Calculated properties

r²SCAN+U predicts that FFeO3Se in P21/c, no. 14 has a maximum local magnetic moment of 4.00 μ_B, a magnetisation μ0M of 0.00 T and an energy of the lowest non-ferromagnetic order relative to the ferromagnetic state of -31 meV per magnetic atom.
DFT-r2SCAN gives Ag16AuGe7Hg8S32 in P1, no. 1 a maximum local magnetic moment of 0.18 μ_B, a magnetisation μ0M of 0.00 T and an energy of the lowest non-ferromagnetic order relative to the ferromagnetic state of -3 meV per magnetic atom.
DFT-r2SCAN gives As4BaCsFe4 in Cmmm, no. 65 a maximum local magnetic moment of 2.94 μ_B, a magnetisation μ0M of 0.00 T, an abs(P(EF)) of 0.00 % and an energy of the lowest non-ferromagnetic order relative to the ferromagnetic state of -265 meV per magnetic atom.
DFT-r2SCAN gives O6Sc3Ti in R-3, no. 148 (remark: the magnetic order is undecided) a maximum local magnetic moment of 0.67 μ_B, a magnetisation μ0M of 0.10 T and an energy of the lowest non-ferromagnetic order relative to the ferromagnetic state of 0.0 meV per magnetic atom.
DFT-r2SCAN gives manganese mononitride in P63/mmc, no. 194 a maximum local magnetic moment of 3.20 μ_B, a magnetisation μ0M of 0.00 T, an abs(P(EF)) of 0.00 % and an energy of the lowest non-ferromagnetic order relative to the ferromagnetic state of -227 meV per magnetic atom. As measured, MnN (θ, tetragonally distorted rocksalt, I4/mmm) has an ordered moment of 3.3 μB (for Mn, 298 K, neutron powder diffraction).
DFT-r2SCAN predicts that Ga2NpRu in P21/m, no. 11 has a maximum local magnetic moment of 3.27 μ_B, a magnetisation μ0M of 0.58 T, an abs(P(EF)) of 48 % and an energy of the lowest non-ferromagnetic order relative to the ferromagnetic state of 5 meV per magnetic atom.
DFT-r2SCAN predicts that CrReV2 in Fm-3m, no. 225 has a maximum local magnetic moment of 1.77 μ_B, a magnetisation μ0M of 0.12 T, an abs(P(EF)) of 44 % and an energy of the lowest non-ferromagnetic order relative to the ferromagnetic state of -19 meV per magnetic atom.
DFT-r2SCAN gives Fe31Pd32Sb in I4/mmm, no. 139 a maximum local magnetic moment of 3.28 μ_B, a magnetisation μ0M of 1.43 T, an abs(P(EF)) of 57 % and an energy of the lowest non-ferromagnetic order relative to the ferromagnetic state of 22 meV per magnetic atom.
r²SCAN+U gives MgMoO12P3Ti in R3c, no. 161 (remark: the magnetic order is undecided) a maximum local magnetic moment of 1.65 μ_B, a magnetisation μ0M of 0.16 T and an energy of the lowest non-ferromagnetic order relative to the ferromagnetic state of 0.0 meV per magnetic atom.
DFT-r2SCAN predicts that As2CaCo2 in I4/mmm, no. 139 has a maximum local magnetic moment of 0.86 μ_B, a magnetisation μ0M of 0.24 T, an abs(P(EF)) of 16 % and an energy of the lowest non-ferromagnetic order relative to the ferromagnetic state of 9 meV per magnetic atom. Measurements on it find an ordered moment of 0.37 μB (for Co, 10 K, saturation magnetisation).
DFT-HSE06 predicts that CaO48V16Zn15 in P1, no. 1 (remark: the magnetic order is undecided) has a maximum local magnetic moment of 1.48 μ_B, a magnetisation μ0M of 0.21 T and an energy of the lowest non-ferromagnetic order relative to the ferromagnetic state of 0.0 meV per magnetic atom.
DFT-r2SCAN gives Hf4O32OsSr23 in Cmmm, no. 65 a maximum local magnetic moment of 2.70 μ_B and a magnetisation μ0M of 0.05 T.